Computed values

Compound & Symmetry & Case & Theory & Remark & Result & measured \\
\hline
WSbI & P$\bar{6}$m2, hexagonal & - & r2SCAN meta-GGA & - & mean density of states in a window of roughly ±0.2 eV centred on E$_{F}$ 0.878 states/eV per atom & - \\
ordered Ba$_{0.5}$Ca$_{0.5}$SnO$_{3}$ & P4/mmm, tetragonal & - & MACE-MPA-0 (machine-learned potential) & - & V/N 14.0 Å3/atom & - \\
LaMn2SbBi & P3m1 & - & DFT-LDA & - & crystal density 7.881 g/cm3; mean NN distance 2.696 Å; a 4.399 Å; cell length c 7.286 Å; avg. NN distance at the La site (6 neighbors) 3.205 Å & - \\
Co & Fm-3m & - & r2SCAN meta-GGA & - & elastic-constant Debye temperature T$_{D}$ 514.2 K & Debye temperature = 410 K (cubic) \\
Ge3Si3N8 & C2 & +1.6% uniaxial strain along [001] & DFT (PBEsol) & - & a 9.414 Å; b-axis lattice constant 6.604 Å; cell length c 6.682 Å; crystal density 4.691 g/cm3; mean NN distance 1.766 Å; d$_{min}$(Ge–first shell) 1.835 Å & - \\
SrMnCoAs$_{2}$ & I$\bar{4}$m2, tetragonal & (001) biaxial strain, ε = -1.6% & DFT-LDA & - & mean density of states in a window of roughly ±0.2 eV centred on E$_{F}$ 0.852 states/eV per atom; spin polarization near E$_{F}$ -40.54 %; largest local magnetic moment (spin contribution) 1.595 μ_B & - \\
TiPd$_{2}$NiSi$_{4}$ & Pm, monoclinic & - & MACE-MPA-0 (machine-learned potential) & - & formation energy -0.47 eV/atom & - \\
Ba2ScTaO6 & P4/mmm & P4/mmm order with 67% unlike pairs & MACE-MPA-0+D3(BJ) (machine-learned potential) & - & V/N 14.2 Å3/atom & - \\
ordered BiSbSe$_{1.5}$Te$_{1.5}$ & R3m, rhombohedral & - & MACE-MPA-0+D3(BJ) (machine-learned potential) & - & V/N 30.1 Å3/atom & - \\
β-Li3PO4 & Pmn21 & - & HSE06@PBE & - & theoretical minimum direct band gap 7.800 eV & Li3PO4 (Pnma): optical gap = 8.16 eV (single crystal, 293 K, optical absorption edge at K = 100 cm-1) \\
indium nitride & P6$_{3}$/mmc, hexagonal & - & GFN1-xTB (tight binding) & - & bulk modulus K 102 GPa & InN (wurtzite, P63mc): bulk modulus = 144 GPa (X-ray diffraction) \\
wurtzite indium arsenide & - & (0001) biaxial strain, ε = -0.5% & DFT (PBEsol) & - & softest optical mode frequency at q = 0 (negative if unstable) 37.58 cm⁻¹ & - \\
vanadium pentoxide & C2/m, monoclinic & in the Ta$_{2}$O$_{5}$ lattice & PET-OMat-S (machine-learned potential) & without LO-TO splitting & highest phonon wavenumber at q = 0 (without LO–TO splitting) 892 cm⁻¹ & unstrained V2O5 (Pmmn): highest zone-centre phonon = 992 cm⁻¹ (Raman spectroscopy) \\
Hf$_{2}$ZrRuN$_{4}$ & Pmmm, orthorhombic & - & PET-OMat-S (machine-learned potential) & - & V/N 11.4 Å3/atom & - \\
Ru8N5 & P4/mmm & on the lattice of Ta8N5 & DFT (PBEsol) & - & magnetic moment 0.15 μB per atom & - \\
zinc-blende indium phosphide & - & uniaxial strain ε = -1% along [110] & HSE06 hybrid DFT & - & theoretical minimum direct band gap 1.202 eV & unstrained InP (cubic, F-43m): band gap = 1.34 eV (293 K) \\
Mo3ReS8 & Pmm2 & uniaxial strain ∥ [100]: -1% & PBE+D3(BJ) & - & V/N 17.0 Å3/atom & - \\
Au2BiSn & P-6m2 & - & DFT-LDA & - & formation energy -0.14 eV/atom & - \\
TiZrCN & R3m, rhombohedral & - & r2SCAN meta-GGA & - & a 3.170 Å; cell length c 15.49 Å; crystal density 6.101 g/cm3; mean NN distance 2.214 Å & - \\
ZrGeSi2O8 & C2 & - & SevenNet-0 (machine-learned potential) & - & V/N 18.5 Å3/atom & - \\
TaMo5 & Cmmm & - & DFT-LDA & doubtful: the average over energy may be far from the value at the Fermi level itself, and can even change the other way & mean density of states in a window of roughly ±0.2 eV centred on E$_{F}$ 0.539 states/eV per atom & - \\
Na$_{2}$Cd$_{2}$CTe & Pmm2, orthorhombic & - & DFT (PBEsol) & - & crystal density 4.661 g/cm3; mean NN distance 2.534 Å; a 4.173 Å; b-axis lattice constant 4.665 Å; cell length c 7.511 Å; average distance from the Cd site to its first coordination shell 2.138 Å & - \\
dinickel boride & I4/mcm, tetragonal & (100) biaxial strain, ε = +1% & DFT (PBE) & - & V/N 8.9 Å3/atom & unstrained Ni2B (I4/mcm): volume = 8.82 Å³/atom (diffraction) \\
ordered Ga$_{1.5}$Al$_{0.5}$BN$_{3}$ & Cm, monoclinic & external pressure of 2.5 GPa & r2SCAN+D3(BJ) & - & m$_{e}$* 0.31 m0 & - \\
TaWN2 & Pmm2 & - & DFT (PBEsol) & - & mean density of states in a window of roughly ±0.4 eV centred on E$_{F}$ 0.388 states/eV per atom & - \\
SiC & R-3m & - & PET-MAD-S 1.6 (machine-learned potential) & - & bulk modulus K 189 GPa & SiC (β (cubic), F-43m): bulk modulus = 224 GPa \\
SiSn & Cm & +2% biaxial strain in the (010) plane & DFT (PBE) & - & mean density of states in a window of roughly ±0.2 eV centred on E$_{F}$ 0.077 states/eV per atom; ΔE vs. the undeformed cell 7.737 meV/atom; mean biaxial stress (tension positive) 2.075 GPa & - \\
InGa$_{3}$Al$_{2}$N$_{6}$ & Cm, monoclinic & - & PET-MAD-S 1.6 (machine-learned potential) & - & formation energy -0.87 eV/atom & - \\
ordered Sn$_{0.5}$Si$_{0.5}$O$_{2}$ & Pmn2$_{1}$, orthorhombic & (001) biaxial strain, ε = -1% & HSE06@PBE & - & theoretical minimum direct band gap 3.674 eV & - \\
BiRuO$_{3}$ & R3m, rhombohedral & - & DFT (PBEsol) & - & formation energy -0.93 eV/atom & - \\
Co$_{3}$Ag & P$\bar{6}$m2, hexagonal & - & PET-OMat-S (machine-learned potential) & - & G$_{VRH}$ 55.82 GPa; E$_{VRH}$ 149.1 GPa; elastic stiffness c11 252.6 GPa; elastic stiffness c12 133.8 GPa; elastic stiffness c13 87.01 GPa; elastic stiffness c33 244.2 GPa & - \\
SnGe3Si2N8 & Pm & +1.6% uniaxial strain along [010], other dimensions held & DFT (PBEsol) & - & m$_{e}$* 0.29 m0 & - \\